First-principles data

formula & symmetry & case & functional & theoretical VBM–CBM gap [eV] & experiment \\
\hline
W(111) surface & - & 4.6 Å slab & DFT (PBEsol) & 0.00 & bulk W (Im-3m): band gap 0 eV (a metal, no gap) \\
diaspore (HAlO$_2$) & - & - & DFT (LDA) & 5.91 & - \\
orthorhombic titanium vanadium oxide TiVO$_4$(100) surface & #65 & 12.8 Å slab & DFT (PBEsol) & 0.00 & - \\
Ru & - & (10-10) film, about 9 Å thick, with Pd for the outermost Ru & DFT (PBE) & 0.00 & - \\
InScO3 & C2/m & (001) surface, 13.1 Å film & DFT (PBE) & 2.81 & - \\
hexagonal indium sulfide InS & #194 & 2D form, 4-layer & PBE0@PBE & 2.36 & bulk InS (Pnnm): band gap 1.9 eV (single crystal, 300 K, optical measurements) \\
hexagonal zinc fluoride ZnF$_2$ & #180 & - & HSE06@PBE & 6.65 & ZnF2 (P42/mnm): band gap 7.0 eV \\
ScAgS2 & R3m & - & hybrid DFT (HSE06) & 2.10 & - \\